First-principles data

trigonal ZrSe2O6 (space group P-3m1) by DFT-LDA => volume per atom 14.9 A^3/atom
orthorhombic Zr3Ni4Ge2Si2 (space group Immm), +1% (010) biaxial strain by r²SCAN => volume per atom 14.7 A^3/atom
orthorhombic Ti2Cu3Ag3 (space group Pmm2), -1.2% (001) biaxial strain by r²SCAN => volume per atom 14.7 A^3/atom
InAl3P4 (space group Amm2), +2% biaxial strain in the (100) plane by OFR2 => volume per atom 22.1 A^3/atom
rhombohedral KMg4As3 (space group R-3m) by MS2 => volume per atom 25.0 A^3/atom
tetragonal lanthanum tantalate (LaTaO4) (space group I41/a), at 10 gigapascals by GGA-PBEsol => volume per atom 12.8 A^3/atom [lab value: LaTaO4 (Cmc21) at ambient pressure: volume 13.63 Å³/atom (diffraction)]
orthorhombic La2Pt3Ag3 (space group Amm2), +2.4% (001) biaxial strain by r²SCAN => volume per atom 21.6 A^3/atom
hexagonal zinc telluride (space group P63mc), +1.5% (11-20) biaxial strain by Stillinger-Weber (force field) => volume per atom 28.8 A^3/atom [lab value: unstrained ZnTe (P63mc): volume 27.59 Å³/atom (diffraction)]
cassiterite (tin dioxide) by rigid-ion Morse (force field) => volume per atom 12.0 A^3/atom [lab value: volume 11.91 Å³/atom (diffraction)]
double perovskite Cs2CuBiCl6 by r²SCAN => volume per atom 28.9 A^3/atom
Mn3Pt12Cu (space group P4/mmm) by HSE => volume per atom 14.9 A^3/atom
rhombohedral Co2Cu5Al (space group R-3m) by EAM (force field) => volume per atom 12.2 A^3/atom
CeCoAs2 (space group P4/nmm) by GGA-PBEsol => volume per atom 18.1 A^3/atom
tetragonal NbGeAs (space group P4/nmm) by vdW-DF-C09 => volume per atom 17.1 A^3/atom
K4HgP2 (space group R-3m), +1% biaxial strain in the (11-20) plane by DFT-LDA => volume per atom 33.5 A^3/atom [lab value: unstrained K4HgP2 (R-3m): volume 35.78 Å³/atom (diffraction)]
Co2Ag3Al3 (space group P4/mmm), at 2.5 GPa by MACE-MPA-0 (machine-learned potential) => volume per atom 14.3 A^3/atom
triclinic C5H9NO6S (space group P-1) by r2SCAN+D3(BJ) => volume per atom 9.4 A^3/atom [lab value: volume 10.08 Å³/atom (295 K, diffraction)]
orthorhombic Y6Rh2Al5SnGe4 (space group Amm2) by r²SCAN => volume per atom 20.0 A^3/atom
AlB3As4 (space group R3m) by GFN1-xTB (tight binding) => volume per atom 15.0 A^3/atom
Ta10Nb3 (space group P-1) by PET-MAD-S 1.6 (machine-learned potential) => volume per atom 18.2 A^3/atom
orthorhombic TaTiCo6 (space group Pmm2), -2% (001) biaxial strain by PET-OMat-S (machine-learned potential) => volume per atom 11.7 A^3/atom
chalcopyrite copper aluminum ditelluride, ε_[100] = -0.8%, uniaxial by HSE => volume per atom 27.6 A^3/atom
tetragonal zircon BiVO4 (space group I41/amd), +0.8% biaxial strain in the (100) plane by MACE-MPA-0 (machine-learned potential) => volume per atom 15.0 A^3/atom [lab value: unstrained BiVO4 (I41/amd): volume 14.63 Å³/atom (diffraction)]
trigonal ytterbium oxyselenide (Yb2O2Se) (space group P-3m1), at 3 gigapascals by GGA-PBEsol => volume per atom 15.5 A^3/atom [lab value: Yb2O2Se (P-3m1) at ambient pressure: volume 16.41 Å³/atom (diffraction)]
tetragonal Ag2GaO4 (space group I41/a) by GGA-PBEsol => volume per atom 11.3 A^3/atom
tetragonal Li2BeSnSe4 (space group I-4) by r²SCAN => volume per atom 23.0 A^3/atom
tetragonal Ag2Cu5 (space group I4/mmm), initially I4/mmm by HSE => volume per atom 13.7 A^3/atom
tetragonal Sb5Se4 (space group I4/m) by PET-OMAD-S (machine-learned potential) => volume per atom 26.0 A^3/atom
orthorhombic SrPtO3 (space group Imma) by r²SCAN => volume per atom 12.6 A^3/atom
orthorhombic Au3Cu (space group Pmmn) by HSE => volume per atom 16.3 A^3/atom [lab value: Au3Cu (Pm-3m): volume 15.58 Å³/atom (diffraction)]
tetragonal NaBaAgTiS4 (space group I-4) by PET-OMat-S (machine-learned potential) => volume per atom 25.3 A^3/atom
In2GaP2As (space group Imm2) by DFT-LDA => volume per atom 23.8 A^3/atom